Simulation summary

Q: What does PET-OMat-S (machine-learned potential) give for Nb6CN5 (space group P2/m, No. 10)?
A: The ΔH_f is -0.9 eV atom⁻¹.

In experiments on AlN (P63mc), the shear modulus is 131 GPa, the Young's modulus is 350 GPa (typical value), the Poisson's ratio is 0.25 (ceramic, hot-pressed) and the Knoop hardness is 12 GPa (295 K).
Q: What does AM05 give for AlN (space group F-43m)?
A: The VRH shear modulus G is 119.5 GPa, the VRH Young's modulus is 299.1 GPa, the relative energy vs. the wurtzite polymorph is 22.76 meV/atom, the ν_VRH is 0.252 and the empirically estimated Vickers hardness is 18.04 GPa.

Task: estimate the r2SCAN result for Cr3NiBi4 (space group P-3m1, No. 164) (at the lattice parameters of Cr3NiSb4).
Answer: average DOS within approximately ±0.2 eV of the Fermi level 0.366 states/eV per atom, spin polarization around the Fermi energy 62.35 % and maximum atom-resolved spin moment 3.564 Bohr magnetons

Task: estimate the LDA result for Ga4SbAs3 (space group I-42m, No. 121).
Answer: V/N 24 Å3/atom

Q: What does PBE give for TlScSe2 (space group R-3m, No. 166)?
A: The m_h* (harmonic average over directions) is 0.238 m₀.

Task: estimate the PBEsol result for FeTaS4 (space group Cmmm, No. 65).
Answer: net spin moment 0.0 Bohr magnetons per atom

Q: What does PBEsol give for Hf2SnSiO8 (space group P-1, No. 2) ((010) biaxial strain, ε = +0.5%)?
A: The V/N is 11 Å3/atom.

Task: estimate the SevenNet-0 (machine-learned potential) result for BaCaHf2O6 (space group Pmm2).
Answer: B_0 146 GPa

Q: What does HSEsol give for SnZnSe2 (space group P-6m2, No. 187)?
A: The calculated E_g^dir is 0.824 eV.

Q: What does MACE-MPA-0 (machine-learned potential) give for CsKNb2O6 (space group P4/mmm) (remark: without LO-TO splitting)?
A: The highest optical phonon frequency at Γ is 758 cm⁻¹.

Task: estimate the AM05 result for MnSe (space group F-43m, No. 216) (AFM stacking of FM (111) layers).
Answer: maximum atom-resolved spin moment 4.014 Bohr magnetons

In experiments on GdNi (Cmcm), the volume is 20.66 Å³/atom (diffraction).
Task: estimate the PBE result for GdNi (space group Cmcm).
Answer: V/N 21 Å3/atom

Q: What does PBEsol give for Pd2GeSi (space group Pmn2_1, No. 31) ((001)-plane biaxial strain: +1.5%, cell clamped out of plane)?
A: The average DOS within approximately ±0.2 eV of the Fermi level is 0.247 states/eV per atom, the strain energy is 6.725 meV/atom and the average in-plane stress (σ_xx + σ_yy)/2 (tensile > 0) is 4.666 GPa.

Task: estimate the PET-OMAD-S (machine-learned potential) result for KLiH2S2 (space group P-4m2, No. 115) (at p = 12 GPa).
Answer: wavenumber of the lowest-lying optical phonon at the Brillouin zone centre (negative if imaginary) -586.0 cm⁻¹

Q: What does PBE give for Li2NbBiO6 (space group R-3, No. 148) (remark: doubtful: it includes the strain energy of another functional's geometry)?
A: The ΔH_f is -1.9 eV atom⁻¹.

Q: What does LDA give for Ba2PbGeF12 (space group C2/m, No. 12) (-1.5% uniaxial deformation along [010])?
A: The calculated E_g is 3.2 eV.

In experiments on unstrained LaAlO3 (perovskite, R-3c), the band gap is 5.6 eV.
Q: What does LDA give for cubic LaAlO3 (-4.5% uniaxial deformation along [111])?
A: The calculated E_g^dir is 3.201 eV.

Task: estimate the LDA result for ReSeTe (space group P6_3mc, No. 186).
Answer: average DOS within approximately ±0.2 eV of the Fermi level 0.813 states/eV per atom

Task: estimate the PBE result for ZrTiSiGe (space group Pmmm).
Answer: average DOS within approximately ±0.2 eV of the Fermi level 0.540 states/eV per atom and mean carrier speed at the Fermi energy 3.698 10⁵ m/s

Q: What does LDA give for SrCaPt3O8 (space group R3m, No. 160)?
A: The ΔH_f is -1.7 eV atom⁻¹.

Task: estimate the rev-vdW-DF2 result for V2WMoTe8 (space group P-6m2, No. 187).
Answer: calculated E_g 0.0 eV

Task: estimate the PBEsol result for Ta5WC2N4 (space group Cm, No. 8) (remark: doubtful: it includes the strain energy of another functional's geometry).
Answer: ΔH_f -1.0 eV atom⁻¹

Task: estimate the PBEsol result for GeSi3O8 (space group Immm).
Answer: longest Si–neighbour distance in the first coordination sphere 1.867 Å

Experimentally, unstrained PbSb2O6 (P-31m) has a volume of 14.49 Å³/atom (diffraction).
Q: What does rev-vdW-DF2 give for rosiaite-type PbSb2O6 ((10-10) biaxial strain, ε = +0.8%)?
A: The V/N is 16 Å3/atom.

Task: estimate the PET-MAD-S 1.6 (machine-learned potential) result for MgGeN2 (space group P3m1).
Answer: wavenumber of the lowest-lying optical phonon at the Brillouin zone centre (negative if imaginary) 172.2 cm⁻¹

Task: estimate the r2SCAN result for CdMnTe2 (space group Pm).
Answer: V/N 33 Å3/atom

Task: estimate the PBEsol result for white tin (Sn) ((001) biaxial strain, ε = +1%).
Answer: wavenumber of the lowest-lying optical phonon at the Brillouin zone centre (negative if imaginary) 39.36 cm⁻¹

Q: What does PBE give for MgZnTi2O6 (space group R3, No. 146)?
A: The ρ_calc is 4.410 g cm⁻³, the average nearest-neighbor distance is 1.915 Å, the length of lattice vector a is 5.108 Å, the cell parameter along the c axis is 14.07 Å and the mean Zn-site bond distance (CN = 6) is 2.160 Å.

Q: What does PBE+D3 give for ZnSn3 (space group P63/mmc)?
A: The ΔH_f is 0.1 eV atom⁻¹.

In experiments on Pd (Fm-3m), the volume is 14.71 Å³/atom (diffraction).
Task: estimate the PBEsol result for fcc Pd.
Answer: V/N 14 Å3/atom

Task: estimate the PBEsol result for ScLuO3 (space group R-3c, No. 167) (remark: doubtful).
Answer: cell parameter along the c axis 14.29 Å

Q: What does LDA (VWN) give for InCl (space group I4/mmm)?
A: The CBM effective mass is 0.41 m₀.